Tutton salt Tl2Mg(SeO4)2·6H2O: theory against experiment

Volume
- calculated, DFT (r2SCAN): 11.5 Å³/atom
- lab: 11.64 Å³/atom (295 K, diffraction)